According to PW91, SrZn$_{2}$Ga$_{2}$ [P4/nmm] has a volume per atom of 20.9 Å³ per atom.
At the vdW-DF-cx level, MoP [P$\bar{6}$m2] shows a volume per atom of 14.4 Å³ per atom. In experiments on it, the volume is 14.35 Å³/atom (diffraction).
According to PET-OMat-S (machine-learned potential), ZrWC$_{2}$ [P$\bar{6}$m2] (-2% biaxial strain in the (0001) plane) has a volume per atom of 11.5 Å³ per atom.
At the PBEsol level, Ti$_{4}$ZnPbC$_{2}$ [P$\bar{6}$m2] shows a volume per atom of 14.3 Å³ per atom.
At the MS2 level, ordered ZnSe$_{0.5}$S$_{0.5}$ [P6$_{3}$mc] shows a volume per atom of 21.0 Å³ per atom.
According to PBE, Li$_{4}$Mg$_{2}$PbSn [R$\bar{3}$m] has a volume per atom of 19.2 Å³ per atom.
According to PBEsol, WCr$_{2}$B$_{3}$ [C2/m] has a volume per atom of 9.0 Å³ per atom.
At the PET-OMat-S (machine-learned potential) level, BVO$_{4}$ [I$\bar{4}$] (at 2 GPa) shows a volume per atom of 13.4 Å³ per atom.
At the rigid-ion Morse (force field) level, MgZn5O6 [P-4m2] (+0.75% uniaxial strain along [100]) shows a volume per atom of 11.7 Å³ per atom.
At the PET-OMat-S (machine-learned potential) level, rock-salt SnTe (+2% biaxial strain in the (001) plane) shows a volume per atom of 34.1 Å³ per atom. Measurements on unstrained SnTe (Fm-3m) find a volume of 31.11 Å³/atom (diffraction).
According to r²SCAN, VW$_{3}$MoC$_{4}$N [Cm] (+1.5% uniaxial strain along [100]) has a volume per atom of 10.2 Å³ per atom.
According to LDA, Li$_{2}$CaSiO$_{4}$ [P$\bar{3}$m1] has a volume per atom of 10.6 Å³ per atom. In experiments on Li2CaSiO4 (I-42m), the volume is 10.33 Å³/atom (diffraction).
According to PET-OMAD-S (machine-learned potential), Co$_{3}$Ni$_{3}$Sn$_{4}$TeS$_{3}$ [Cm] (-2.4% uniaxial strain along [010]) has a volume per atom of 15.9 Å³ per atom.
At the r²SCAN level, NaHF$_{2}$ [R$\bar{3}$m] shows a volume per atom of 11.7 Å³ per atom. Measurements on NaHF2 (R-3m) find a volume of 11.98 Å³/atom (diffraction).
At the PET-OMAD-S (machine-learned potential) level, NbWC [P3m1] shows a volume per atom of 13.0 Å³ per atom.
According to PET-OMat-S+D3(BJ) (machine-learned potential), ordered Al$_{0.125}$In$_{0.125}$Ga$_{0.75}$Sb$_{0.75}$As$_{0.25}$ [Imm2] (-2.4% uniaxial strain along [010]) has a volume per atom of 27.8 Å³ per atom.
At the PET-OMat-S (machine-learned potential) level, Ta2NbMoCo8 [P3m1] (+0.8% uniaxial strain along [0001]) shows a volume per atom of 12.5 Å³ per atom.
At the PBEsol level, ordered W$_{0.75}$Mo$_{0.25}$O$_{3}$ [P4/mmm] (-0.5% biaxial strain in the (001) plane) shows a volume per atom of 13.6 Å³ per atom.
At the MACE-MPA-0 (machine-learned potential) level, BaPbZr$_{2}$O$_{6}$ [Pmm2] (+3% biaxial strain in the (100) plane) shows a volume per atom of 15.9 Å³ per atom.
According to PBEsol, SrSnS$_{2}$ [P2$_{1}$/c] has a volume per atom of 25.4 Å³ per atom.
According to PET-MAD-S 1.6 (machine-learned potential), Zr$_{2}$TiC$_{3}$ [P$\bar{3}$m1] has a volume per atom of 12.2 Å³ per atom.
According to optB88-vdW, layered perovskite Sr$_{2}$MoO$_{4}$ has a volume per atom of 14.4 Å³ per atom.
According to PET-OMAD-S (machine-learned potential), CdMg3S2Se2 [P3m1] has a volume per atom of 24.8 Å³ per atom.
At the LDA level, Ti [Im-3m] shows a volume per atom of 15.9 Å³ per atom. Experiment gives Ti (Im-3m) a volume of 17.68 Å³/atom (298 K, diffraction).
At the PBEsol level, AgIn [R$\bar{3}$m] shows a volume per atom of 20.0 Å³ per atom.
At the PBE level, ordered Ge$_{0.25}$Si$_{0.75}$C [P3m1] (at 20 GPa) shows a volume per atom of 10.2 Å³ per atom.
At the PBE level, laffittite (AgHgAsS$_{3}$) (-0.5% biaxial strain in the (001) plane) shows a volume per atom of 23.5 Å³ per atom. Experiment gives unstrained AgHgAsS3 (Cc) a volume of 21.86 Å³/atom (diffraction).
According to LDA, beta-ZrNCl has a volume per atom of 16.5 Å³ per atom. Experiment gives ZrNCl (R-3m) a volume of 17.29 Å³/atom (diffraction).
According to SevenNet-0 (machine-learned potential), IrPtGeSi [Pmn2$_{1}$] has a volume per atom of 15.6 Å³ per atom.
At the PET-OMat-S (machine-learned potential) level, La$_{2}$VRuO$_{6}$ [P4/mmm] (remark: not the ground state) shows a volume per atom of 12.5 Å³ per atom.
According to EAM (force field), Ag [R$\bar{3}$m] (+3% uniaxial strain along [1-100]) has a volume per atom of 17.3 Å³ per atom. Experiment gives unstrained Ag (Fm-3m) a volume of 17.06 Å³/atom (diffraction).
At the PET-OMAD-S (machine-learned potential) level, KSbO$_{3}$ [Pnma] (-2.4% biaxial strain in the (100) plane) shows a volume per atom of 12.2 Å³ per atom. Experiment gives unstrained KSbO3 (R-3) a volume of 15.11 Å³/atom (diffraction).